{"compound": "TiNb2", "space_group": "P-3m1, trigonal", "method": "GGA-PBEsol", "elastic Debye temperature [K]": 298.1}
{"compound": "PdZn", "space_group": "P4/mmm, tetragonal", "system": "constrained to the NiZn lattice", "method": "GGA-PBE", "elastic Debye temperature [K]": 435.7}
{"compound": "AlB2-type TaB2", "space_group": "P6/mmm", "method": "DFT-LDA", "elastic Debye temperature [K]": 674.1, "lab value": "Debye temperature = 545 K"}
{"compound": "β-tin Si", "method": "PET-OMAD-S (machine-learned potential)", "elastic Debye temperature [K]": 521.6, "lab value": "Si (phase not stated): Debye temperature = 625 K (100 to 300 K, calorimetric, chosen to fit specific heat at 100-300 K)"}
{"compound": "AuAlGa", "space_group": "R-3m, rhombohedral", "system": "2:2 superlattice", "method": "GGA-PBEsol", "elastic Debye temperature [K]": 233.5}
{"compound": "InGaBP3", "space_group": "Imm2", "method": "PET-OMat-S (machine-learned potential)", "elastic Debye temperature [K]": 424.5}
{"compound": "ordered Cs0.75K0.25F", "space_group": "Pm-3m, cubic", "method": "GGA-PBE", "elastic Debye temperature [K]": 180.3}
{"compound": "TiWC", "space_group": "P3m1, trigonal", "method": "r2SCAN meta-GGA", "elastic Debye temperature [K]": 498.9}
{"compound": "MoVC", "space_group": "P3m1", "method": "r2SCAN meta-GGA", "elastic Debye temperature [K]": 660.8}
{"compound": "ZrTaGe2", "space_group": "R-3m, rhombohedral", "method": "GGA-PBEsol", "elastic Debye temperature [K]": 320.0}
{"compound": "NbMo2", "space_group": "P-3m1, trigonal", "method": "GGA-PBEsol", "elastic Debye temperature [K]": 429.2}
{"compound": "YScN2", "space_group": "P4/mmm", "method": "GGA-PBEsol", "elastic Debye temperature [K]": 728.1}
{"compound": "PbTiO3", "space_group": "P4mm", "system": "at 8 GPa", "method": "GGA-PBEsol", "elastic Debye temperature [K]": 448.6, "lab value": "PbTiO3 (P4mm) at ambient pressure: Debye temperature = 337 K (polycrystal, calorimetric, specific heat)"}
{"compound": "HfZrCN", "space_group": "P4/mmm, tetragonal", "method": "r2SCAN meta-GGA", "elastic Debye temperature [K]": 630.4}
{"compound": "Mg3TiB8", "space_group": "P6/mmm, hexagonal", "method": "PET-OMAD-S (machine-learned potential)", "elastic Debye temperature [K]": 1085}
{"compound": "WSi", "space_group": "P-6m2, hexagonal", "method": "GGA-PBEsol", "elastic Debye temperature [K]": 424.9}